{"compound": "GaAl26P27(110) surface", "space_group": "F-43m", "method": "DFT (r2SCAN)", "E_surf [J m-2]": 1.04}
{"compound": "YZr4N6", "space_group": "Cmcm", "method": "DFT (PBEsol)", "E_form [eV atom⁻¹]": -1.82}
{"compound": "Nb2OsB2", "space_group": "P4/mnc", "system": "(101) surface", "method": "DFT (r2SCAN)", "adsorption energy of intact H2O (r²SCAN) [eV]": -1.01}
{"compound": "Sm16Zn7AlSb32", "space_group": "I-42m", "method": "r2SCAN+rVV10", "bulk modulus K [GPa]": 66}
{"compound": "Bi4InSe7", "space_group": "C2/m", "method": "r2SCAN+rVV10", "bulk modulus K [GPa]": 37}
{"compound": "Nb2Co3Ge", "space_group": "P63/mmc", "method": "DFT (PBEsol)", "volume [Å^3/atom]": 12.8}
{"compound": "Ge3Te2S", "space_group": "P-3m1", "method": "r2SCAN+rVV10", "bulk modulus K [GPa]": 59}
{"compound": "spinel Mg2GeO4", "method": "G0W0 with the Bethe-Salpeter equation (from r2SCAN)", "computed G0W0+BSE optical gap [eV]": 6.11, "lowest zero-momentum exciton energy E_X (G0W0/BSE) [eV]": 6.11, "computed E_b of the optical-gap exciton [eV]": 0.45, "experiment": "Mg2GeO4 (spinel, Fd-3m): optical gap = 5.1 eV (film, spectroscopic ellipsometry)"}
{"compound": "NdRh2Si2", "space_group": "I4/mmm", "method": "DFT (r2SCAN)", "volume [Å^3/atom]": 17.0, "experiment": "volume = 16.74 Å³/atom (diffraction)"}
{"compound": "Fe6PbSi", "space_group": "P4/mmm", "method": "DFT (r2SCAN)", "volume [Å^3/atom]": 13.1}
{"compound": "Zr6CoIn2", "space_group": "P-62m", "method": "DFT (r2SCAN)", "E_form of the lowest-energy stoichiometric antisite pair [eV]": 0.83}
{"compound": "ZnTiN2", "space_group": "I-42d", "system": "elements: metals", "method": "DFT (r2SCAN)", "E_form of the lowest-energy stoichiometric antisite pair [eV]": 0.94}
{"compound": "gahnite (ZnAl2O4)", "method": "DFT (r2SCAN)", "rigidity modulus [GPa]": 110, "Young's modulus of elasticity [GPa]": 282, "experiment": "shear modulus = 95.1 GPa (gahnite, Voigt-Reuss-Hill average, Brillouin scattering), Young's modulus = 230 GPa (ceramic)"}
{"compound": "In2Se2S", "space_group": "I4_1md", "system": "interstitial copper atom", "method": "r2SCAN+rVV10", "change in total magnetization of the cell upon insertion of one Cu atom [Bohr magnetons]": 0.00}
{"compound": "Sc24Al40O95S", "space_group": "P1", "method": "DFT (r2SCAN)", "E_form [eV atom⁻¹]": -3.45}
{"compound": "Cu3VO4", "space_group": "I-42m", "method": "hybrid DFT (HSE06)", "computed band gap [eV]": 1.81, "experiment": "optical gap = 1.17 eV (roughly, at an unstated temperature, by diffuse reflectance, on a powder)"}
{"compound": "HfNi2Si2", "space_group": "I4/mmm", "method": "DFT (r2SCAN)", "magnetization M [μ_B/atom]": 0.00}
{"compound": "ZrPdSn", "space_group": "F-43m", "method": "hybrid DFT (HSE06)", "computed smallest valence-to-conduction band separation at the same k-point [eV]": 1.45, "bandgap calculated with spin–orbit coupling (SOC) [eV]": 0.63}
{"compound": "ordered CuIn0.5Al0.5Se2", "space_group": "I-4", "method": "HSE06 with spin-orbit coupling where it matters, averaged at 300 K, over all directions", "⟨m_h*⟩ (HSE06) [m₀]": 0.95}
{"compound": "CuPtSbS2(100) surface", "space_group": "Pnma", "method": "r2SCAN+rVV10", "E_surf [J m-2]": 0.62}
{"compound": "Ca11Cu4In9", "space_group": "Cmmm", "system": "(120) surface", "method": "r2SCAN+rVV10", "E_surf [J m-2]": 1.00}
{"compound": "CuBS2", "space_group": "I-42d", "method": "DFT (r2SCAN)", "clamped-ion permittivity ε_∞ computed with the r2SCAN functional": 7.78}
{"compound": "KGdW2O8", "space_group": "C2/c", "method": "r2SCAN+U", "remark": "the magnetic order is undecided", "site magnetic moment (max.) [Bohr magnetons]": 6.87, "magnetization [T]": 0.00, "lowest energy among non-FM spin configurations, referenced to FM [meV per magnetic atom]": 0.0}
{"compound": "CrVS3", "space_group": "P2_1/m", "method": "DFT (r2SCAN)", "volume [Å^3/atom]": 17.4}